Computed values

LAK gives OsZrBa2O6 (Fm-3m) (at p = 1.5 GPa) a density of states within about 0.2 eV of the Fermi level of 0.202 states/eV per atom, a spin polarisation near the Fermi level of -100 % and a largest spin moment on one atom of 1.609 μB.
DFT-LDA gives MnCuRbN2 (P-4m2) (at p = 3 GPa) a density of states within about 0.2 eV of the Fermi level of 0.633 states/eV per atom, a spin polarisation near the Fermi level of 22.13 % and a largest spin moment on one atom of 2.450 μB.
DFT (PBEsol) gives R8 Sn a density of states within about 0.2 eV of the Fermi level of 0.214 states/eV per atom.
DFT (PBE) gives Hg2Ag3Zr3 (Pmm2) a density of states within about 0.2 eV of the Fermi level of 0.617 states/eV per atom.
LDA (VWN) predicts that CoRuNbTi (P4mm) has a density of states within about 0.2 eV of the Fermi level of 1.086 states/eV per atom, a mean Fermi velocity of 2.511 10⁵ m/s, a spin polarisation near the Fermi level of -2.05 % and a largest spin moment on one atom of 0.878 μB.
rev-vdW-DF2 gives TaSi3C3Sn (R3m) a density of states within about 0.2 eV of the Fermi level of 0.422 states/eV per atom.
r2SCAN meta-GGA gives NiFe (Pm-3m) a density of states within about 0.2 eV of the Fermi level of 1.291 states/eV per atom, a spin polarisation near the Fermi level of -77.87 % and a largest spin moment on one atom of 3.046 μB. Experimentally, Fe0.5Ni0.5 (alloy, Fm-3m) has an ordered moment of 2.6 μB (for Fe, neutron diffraction and magnetometry).
optB88-vdW predicts that CoCdTe2 (R3m) (remark: not the ground state) has a density of states within about 0.2 eV of the Fermi level of 0.721 states/eV per atom, a mean Fermi velocity of 2.909 10⁵ m/s, a spin polarisation near the Fermi level of -21.47 % and a largest spin moment on one atom of 1.614 μB.
DFT-LDA predicts that Bi2Mg2Eu (P-3m1) ((0001) biaxial strain, ε = +1.6%) has a density of states within about 0.2 eV of the Fermi level of 0.776 states/eV per atom, a spin polarisation near the Fermi level of 96.64 % and a largest spin moment on one atom of 6.823 μB.
AM05 gives Cu2HfSc (P4/mmm) (+1% axial strain along [100] at fixed cross-section) a density of states within about 0.2 eV of the Fermi level of 1.130 states/eV per atom.
DFT-LDA predicts that ordered Cd0.5Hg0.5Te (P-6m2) (remark: doubtful: it relaxed to a cell whose proportions differ from the given one's by over 8%) has a density of states within about 0.2 eV of the Fermi level of 0.275 states/eV per atom and a mean Fermi velocity of 4.052 10⁵ m/s.
SCAN gives NiMnP (P-62m) a density of states within about 0.2 eV of the Fermi level of 0.598 states/eV per atom, a spin polarisation near the Fermi level of -11.35 % and a largest spin moment on one atom of 2.967 μB.
DFT (PBEsol) gives Al5CuNbTi (P4/mmm) ((001) biaxial strain, ε = +2%) a density of states within about 0.2 eV of the Fermi level of 0.816 states/eV per atom, an energy relative to the unstrained cell of 9.897 meV/atom and a mean in-plane stress, positive in tension of 5.030 GPa.
DFT (PBE) gives half-Heusler BiPtDy a density of states within about 0.2 eV of the Fermi level of 2.683 states/eV per atom, a mean Fermi velocity of 0.571 10⁵ m/s, a spin polarisation near the Fermi level of -91.56 % and a largest spin moment on one atom of 4.743 μB.
LAK predicts that NbLiSe3 (C2/m) (remark: doubtful) has a density of states within about 0.2 eV of the Fermi level of 0.054 states/eV per atom.
DFT (PBE) gives Sn2Cu3Ni3 (R-3m) a density of states within about 0.2 eV of the Fermi level of 0.434 states/eV per atom.
DFT-LDA predicts that AlBe (P-6m2) (at p = 4 GPa) has a density of states within about 0.2 eV of the Fermi level of 0.389 states/eV per atom and a mean Fermi velocity of 11.29 10⁵ m/s.
DFT (PBE) gives MnS (P63/mmc) (in the MnSe lattice) a density of states within about 0.2 eV of the Fermi level of 0.610 states/eV per atom, a mean Fermi velocity of 2.847 10⁵ m/s, a spin polarisation near the Fermi level of 23.30 % and a largest spin moment on one atom of 4.264 μB. When unstrained MnS (Fm-3m) is measured, the ordered moment is 4.54 μB (for Mn, at 4.2 K, by neutron diffraction).
LAK predicts that PbSi3C2Ge2 (Cmm2) (-3% uniaxial strain along [001]) has a density of states within about 0.2 eV of the Fermi level of 0.253 states/eV per atom.
vdW-DF-cx predicts that In2NSb (P-4m2) (remark: doubtful) has a density of states within about 0.2 eV of the Fermi level of 0.409 states/eV per atom.
PBE+D3(BJ) gives TaWS2Se2 (P-6m2) (+2.25% shear, axes [11-20] and [0001]) a density of states within about 0.2 eV of the Fermi level of 0.450 states/eV per atom, an energy relative to the unstrained cell of 0.499 meV/atom and a shear stress of 0.351 GPa.
DFT-LDA gives a 2D sheet of GaHgSe2 a density of states within about 0.2 eV of the Fermi level of 0.546 states/eV per atom.
DFT (PBEsol) predicts that NiPt3Ge2Si2 (Pm) has a density of states within about 0.2 eV of the Fermi level of 0.270 states/eV per atom.
RPBE gives ZnPdW6 (P4/mmm) (ε_[110] = -2.4%, uniaxial) a density of states within about 0.2 eV of the Fermi level of 0.624 states/eV per atom.